First-principles data

GaAl2N3 (gallium aluminum nitride) (Cm, monoclinic) (Cm ordering, 50% unlike pairs) was studied in PBE+D3 (remark: doubtful: it includes the strain energy of another functional's geometry), where its ΔH_f equals -1.10 eV per atom.

ordered Ta0.75Nb0.25C (R-3m, rhombohedral) was studied in PET-MAD-S 1.6 (machine-learned potential), where its compression modulus equals 244 GPa.

AlGaNSb (R3m, rhombohedral) was studied in DFT (LDA) (remark: doubtful), where its N(E) within ~0.2 eV of E_F equals 0.243 states/eV per atom and its average Fermi velocity equals 9.223 10⁵ m/s.

Within DFT-r2SCAN, LaTeCl (P4/nmm, tetragonal) (uniaxially strained by -3.6% along [110]) (remark: doubtful: two programs disagree under PBEsol) is found to have a directional harmonic mean hole mass ⟨1/m_h*⟩⁻¹ of 0.547 m₀.

SnMg2SiO6 (R3, rhombohedral) was studied in r2SCAN+rVV10, where its volume equals 9.8 Å³/atom.

TiPtSi (Pnma) was studied in DFT-r2SCAN (remark: without LO-TO splitting), where its ω_max(Γ) equals 449 cm⁻¹.

θ-Al2O3 (C2/m) (at 7.5 GPa) was studied in DFT-PBEsol, where its directional harmonic mean hole mass ⟨1/m_h*⟩⁻¹ equals 3.614 m₀.

Within vdW-DF-cx, LaY4N5 (lanthanum yttrium nitride) (R-3m, rhombohedral) is found to have a calculated bandgap of 0.17 eV.

Within PBE+U, Y2CoTiO6 (yttrium cobalt titanium oxide) (P21/c, monoclinic) is found to have a total magnetic moment per atom of 0.00 μB per atom.

Within HSEsol, EuH2 (europium hydride) (Fm-3m, cubic) is found to have a total magnetic moment per atom of 2.33 μB per atom.

A sheet of CdZnCl4 was studied in DFT-HSE06, where its calculated bandgap equals 5.49 eV.

In the lab, NiO (R-3m) shows a Poisson's ratio of 0.28 (single crystal, 298 K, Voigt-Reuss-Hill average of measured pseudocubic elastic constants), a longitudinal speed of sound of 6.58 km/s (trigonal, single crystal, 296 K, Hill average from single-crystal constants, ultrasonic pulse), a transverse speed of sound of 3.614 km/s (trigonal, single crystal, 300 K, Hill average from single-crystal constants, ultrasonic pulse) and a Debye temperature of 571.8 K (trigonal, single crystal, 300 K, from elastic constants, ultrasonic pulse). NiO (nickel oxide) (R-3m, rhombohedral) was studied in DFT-PBEsol (remark: doubtful), where its elastic constant C44 equals 100.7 GPa, its Poisson's ratio (Voigt–Reuss–Hill average) equals 0.358, its longitudinal sound speed in the polycrystalline material equals 6.885 km/s, its transverse acoustic velocity v_T in polycrystalline form equals 3.237 km/s and its elastic Debye temperature θ_D equals 526.7 K.

MgZn3SnO6 (magnesium zinc tin oxide) (R3m, rhombohedral) was studied in DFT-PBE, where its a-axis length equals 3.383 angstrom, its cell parameter along the c axis equals 40.99 angstrom, its ρ_calc equals 5.335 g/cm3 and its mean NN distance equals 2.023 angstrom.

Within MACE-MPA-0 (machine-learned potential), Sn2HfRuO6 (tin hafnium ruthenium oxide) (C2/m, monoclinic) is found to have a G_H of 56.75 GPa and a VRH-averaged elastic modulus E of 153.6 GPa.

ZrTiN2I2 (Pmm2) (-2.4% uniaxial strain along [100]) was studied in r2SCAN+rVV10, where its calculated E_g (direct) equals 0.571 eV.

Within PW91, Sb4GaVS10 (Cm) is found to have a calculated E_g (direct) of 0.752 eV.

Co2SSb2O (Pm) (-1.5% biaxial strain in the (010) plane) was studied in DFT-PBE, where its elastic strain energy equals 4.704 meV per atom and its average in-plane stress (tensile positive) equals -3.156 GPa.

SiGe3O8 (Immm) (-3% biaxial strain in the (001) plane) was studied in PBEsol+D3, where its directional harmonic mean hole mass ⟨1/m_h*⟩⁻¹ equals 1.261 m₀, its elastic strain energy equals 39.20 meV per atom and its average in-plane stress (tensile positive) equals -24.55 GPa.

Experimentally, HfO2 (amorphous) has a band gap of 5.7 eV (electron energy loss spectroscopy). rutile HfO2 (P42/mnm, tetragonal) was studied in GW (G₀W₀@LDA), where its calculated bandgap equals 5.86 eV.

Within r2SCAN+rVV10, Pb5C4Ge (P3m1, trigonal) is found to have a N(E) within ~0.2 eV of E_F of 0.212 states/eV per atom.

InGaSe2 (P-3m1) was studied in PBE+D3(BJ), where its ΔH_f equals -0.49 eV per atom.

Within LDA+U, ilmenite-type SnMnO3 (ε_biax = +3% in the (0001) plane) is found to have a total magnetic moment per atom of 0.00 μB per atom.

NaLaPI (P4/mmm) was studied in PET-OMat-S (machine-learned potential), where its G_H equals 23.47 GPa, its VRH-averaged elastic modulus E equals 58.73 GPa, its elastic constant C11 equals 93.82 GPa, its elastic constant C12 equals 41.93 GPa, its elastic constant C13 equals 9.39 GPa and its elastic constant C33 equals 62.90 GPa.

In experiments on CaNiH3 (Pm-3m), the volume is 8.96 Å³/atom (diffraction). CaNiH3 (calcium nickel hydride) (Pm-3m, cubic) was studied in DFT-r2SCAN, where its volume equals 8.6 Å³/atom.

ordered Ta0.6Nb0.4Ru (P4/mmm, tetragonal) (ε_biax = -2% in the (110) plane) was studied in PET-MAD-S 1.6 (machine-learned potential) (remark: doubtful: it relaxed to a cell whose proportions differ from the given one's by over 8%), where its elastic strain energy equals 9.866 meV per atom and its average in-plane stress (tensile positive) equals -5.439 GPa.

AlInN2 (Pmma) was studied in MACE-MPA-0 (machine-learned potential) (remark: doubtful: it includes the strain energy of another functional's geometry), where its ΔH_f equals -0.19 eV per atom.

Within DFT-r2SCAN, Ta2S5 (tantalum sulfide) (I4/mmm, tetragonal) is found to have a N(E) within ~0.2 eV of E_F of 0.411 states/eV per atom and a ΔE (vs. C2/m phase) of 196.0 meV per atom.

Within PET-OMat-S (machine-learned potential), TiSiC2 (P63mc, hexagonal) is found to have a compression modulus of 173 GPa.

Measurements on unstrained FeAl (Pm-3m) find a volume of 12.32 Å³/atom (diffraction). Within DFT-PBEsol, FeAl (Pm-3m) (+1% biaxial strain in the (110) plane) is found to have a volume of 11.7 Å³/atom.

Within r2SCAN+D3(BJ), α-Sn (Fd-3m, cubic) (at p = 0.5 GPa) is found to have a N(E) within ~0.2 eV of E_F of 0.021 states/eV per atom.

In experiments on unstrained InP (F-43m), the volume is 25.41 Å³/atom (diffraction). Within PET-OMat-S+D3(BJ) (machine-learned potential), zinc-blende InP (F-43m) (-1% biaxial strain in the (001) plane) is found to have a volume of 25.3 Å³/atom.

ordered W0.5Mo0.5O3 (Cmm2, orthorhombic) (relaxed from Cmm2 form 1) was studied in HSE06@PBE, where its calculated bandgap equals 2.76 eV.